C8H4Cu3N7 (C2/c): theory against experiment

Volume: calculated: r2SCAN+rVV10 10.82 Å³/atom | expt.: 11.45 Å³/atom (298 K, diffraction)